- Al₅P₃Sb₂ (R3m): PBEsol volume 23.7 Å³/atom
- TiW2N3 (P63mc), on the lattice of TiNb2N3: r2SCAN mean distance to the nearest neighbour 1.960 Å, mean distance from the W site to its 4 nearest neighbours 2.087 Å
- MgZn₂O₃ (I4̄m2), biaxial ε_∥ = -0.75%, (110) plane: mBJ computed smallest direct gap 3.262 eV; vs experiment: MgZn2O3 (alloy, P63mc): band gap 3.99 eV (film, optical transmission)
- magnesium boron nitride (P4/mmm): HSE06 computed band gap 1.31 eV
- MnNiO2 (Cmmm), at 8 GPa: LDA net magnetic moment 1.05 μB/atom
- InAl₄GaN₆ (Cm): PBEsol Vickers hardness (empirical estimate) 15.66 GPa, longitudinal speed of sound in a polycrystal 8.406 km/s, transverse speed of sound in a polycrystal 4.747 km/s, elastic Debye temperature 700.0 K
- In₃B₄P₆As (R3m): PET-OMat-S (machine-learned potential) shear modulus (Hill average) 43.35 GPa, Young's modulus (Hill average) 111.3 GPa, elastic constant C11 125.0 GPa, elastic constant C12 36.25 GPa, elastic constant C13 73.64 GPa, elastic constant C33 206.4 GPa
- ZrAuZn₂ (Fm3̄m): r2SCAN (remark: doubtful: two programs disagree under PBEsol) electron-phonon coupling constant λ 1.070
- monocalcium aluminate (P2₁/m), biaxial ε_∥ = -1.6%, (001) plane: HSE06 longest distance from O to its first shell of neighbours 1.984 Å, strain normal to the (001) plane 0.805 %
- Y₂RuNi (P4/mmm): r2SCAN+rVV10 formation energy -0.36 eV/atom
- wurtzite zinc sulfide: r2SCAN lattice constant a 3.806 Å, lattice constant c 6.245 Å, density 4.130 g/cm³, mean distance to the nearest neighbour 2.334 Å, mean distance from S to its 4 nearest neighbours 2.334 Å; vs experiment: a = 3.814, c = 6.257 Å (wurtzite), density 4.089 g/cm³ (wurtzite 2H, X-ray density)
- In₂Bi₃SbTe₂ (P1): PBEsol formation energy -0.09 eV/atom
- SrCaPb₂O₆ (Pmc2₁): r2SCAN (remark: doubtful) mean electronic relative permittivity 5.585, long-wavelength refractive index (mean over directions) 2.363
- SnPbGeTe₃ (Cc): PBEsol computed band gap 0.36 eV
- Sc₂Co₂MnFeGe₄ (C222): AM05 (remark: not the ground state; doubtful: the result may owe much to the strain of another method's geometry) net magnetic moment 0.51 μB/atom
- tungsten diarsenide (C2/m), biaxial ε_∥ = +2.4%, (010) plane: PET-OMat-S (machine-learned potential) (remark: without LO-TO splitting) highest zone-center phonon frequency 262 cm-1
- PtPd (I4₁/amd): LAK density of states within about 0.2 eV of the Fermi level 2.022 states/eV per atom, mean Fermi velocity 2.543 10⁵ m/s
- V2SSeTe2 (R3m): HLE17 net magnetic moment 0.47 μB/atom
- RuCu₂Al₂ (P3m1): PET-MAD-S 1.6 (machine-learned potential) bulk modulus 127 GPa
- SbOCl2Br (C2/m): rVV10 (remark: without LO-TO splitting) highest zone-center phonon frequency 670 cm-1
- YSn2N3 (P-3m1): r2SCAN density 7.073 g/cm³, mean distance to the nearest neighbour 2.416 Å, lattice constant a 3.451 Å, lattice constant c 8.385 Å, mean distance from the Sn site to its 6 nearest neighbours 2.448 Å
- RbSnSb (R3m): HSE06 formation energy -0.37 eV/atom
- Ba₂PdAuP₂ (P6̄m2): PBEsol volume 24.2 Å³/atom
- CsRbPdCuCl₆ (I4̄m2): r2SCAN (remark: doubtful: the cell and its end members may not have kept one structure) energy of mixing from Cs2PdCuCl6 and Rb2PdCuCl6 in the I4/mmm structure 2.344 meV/atom